Computed values

1. Ti2TaC2N [P6_3/mmc, no. 194]: r²SCAN volume per atom 10.2 Å³ per atom
2. Gd3Be2AlO8 [P2_1/c, no. 14], H(i): r²SCAN (remark: may include the filling of a band) binding energy E_b of one inserted H atom -2.22 eV
3. Ga2Mo3O12 [P2_1/c, no. 14], (0 0 1) surface plane, on: anion: r2SCAN+U E_ads(H) on an anion 0.22 eV
4. Fe2Pd2Pt [P4/m]: r²SCAN volumetric mass density 12.24 g cm⁻³, decomposition energy (negative if stable) 36 meV/atom, cohesion energy 4.83 eV/atom, N(E_F) 0.66 per eV per atom
5. PtTe2 [P-3m1, no. 164]: r2SCAN+rVV10 net spin moment 0.00 μB per atom
6. Cd2Zn2Ta2O9 [P-3c1, no. 165]: r²SCAN compression modulus 164 GPa
7. Mg5Pd4Sb4 [P-43m], (110) surface: r²SCAN (remark: on the Mg3Pd2Sb2 side of (110), nearest to Pd) dissociative adsorption barrier of gas-phase H2 (r2SCAN) 0.18 eV, E_a(H2* dissociation, r2SCAN) 0.31 eV, DFT-r2SCAN transition-state energy for bond cleavage in H2 0.18 eV, energy of dissociatively adsorbed H2 with adjacent fragments, using the r²SCAN functional -0.02 eV
8. Li4Ta3Mo4Re3N16 [Amm2, no. 38]: PBEsol volume per atom 9.8 Å³ per atom
9. CsTcO4 [Pbcn, no. 60], (1 1 1) surface plane: r2SCAN+rVV10 ionization potential 7.92 eV
10. Er6Cu2Al [Immm], (001) surface: r²SCAN surface energy per unit area 1.30 J/m^2
11. Ni2PtAl3 [Cmmm, no. 65], He(i): r²SCAN (remark: in a cell of 18 atoms) binding energy E_b of one inserted He atom -0.97 eV, relaxation volume of one He interstitial 2.0 Å3
12. La2BiInO7 [Imma]: r²SCAN volume per atom 14.8 Å³ per atom
13. KBa5(BO3)3Te [I4/mcm, no. 140]: HSE06 net spin moment 0.00 μB per atom
14. Cs3(CO3)Cl [R-3c, no. 167]: r2SCAN+rVV10 net spin moment 0.00 μB per atom
15. ZrRhGe [F-43m]: r²SCAN modulus of rigidity (G) 37 GPa, Young modulus 102 GPa
16. Ag2HgSiSe2S2 [C2, no. 5]: r²SCAN volumetric mass density 5.80 g cm⁻³, decomposition energy (negative if stable) 37 meV/atom, cohesion energy 3.09 eV/atom
17. Cs2HfS4 [Pbca, no. 61]: r2SCAN+rVV10 volume per atom 29.8 Å³ per atom
18. TbIrSe3 [Pnma, no. 62]: r2SCAN+rVV10 volumetric mass density 9.38 g cm⁻³, decomposition energy (negative if stable) 48 meV/atom
19. Cs3Bi2Cu3O6 [R-3m, no. 166]: the study of doping limits (r2SCAN+rVV10, against HSE06's band edges) p-type pinning energy relative to the VBM 0.86 eV
20. MoTe2 [P-62c, no. 190]: r²SCAN net spin moment 0.00 μB per atom
21. Rb2BrClF8 [Immm, no. 71], (1 0 0) surface plane: r²SCAN ionization potential 7.00 eV
22. SrBi2O4 [C2/m]: r2SCAN+rVV10, for its lowest face γ_s 0.18 J/m^2, ionisation potential (IP) of the facet 4.82 eV
23. iron pyrite (FeS2): r²SCAN compression modulus 155 GPa; vs experiment: bulk modulus 141.2 GPa (X-ray diffraction in diamond-anvil cells)
24. CuHgBeAlTe4 [I-4, no. 82]: HSE06 calculated VBM–CBM gap 1.82 eV
25. AgBe2InSe4 [I-4, no. 82], Li(Be): the study of a defect (r2SCAN, against HSE06's band edges) E_f(defect) at E_F = (E_V + E_C)/2 for the most favorable chemical potentials 0.15 eV
26. Nb4CrSi3 [I4/mcm, no. 140]: r²SCAN modulus of rigidity (G) 114 GPa, Young modulus 284 GPa
27. Rb31Ga(BF4)2Br24Cl6 [R3m, no. 160]: r2SCAN+rVV10 volume per atom 35.1 Å³ per atom
28. KGeSi2As3 [C2/m, no. 12]: r2SCAN+rVV10 volumetric mass density 3.61 g cm⁻³, cohesion energy 3.67 eV/atom
29. Y7Sc4AlN12 [Cm, no. 8]: HSEsol net spin moment 0.00 μB per atom
30. SrLa23V7O44(CO4) [Pm]: HSE06 heat of formation -3.26 eV/atom
31. Th2Ir2O7 [Fd-3m, no. 227]: r²SCAN calculated VBM–CBM gap 1.62 eV
32. CsTi2W7Si18N36 [P-6m2]: r²SCAN net spin moment 0.01 μB per atom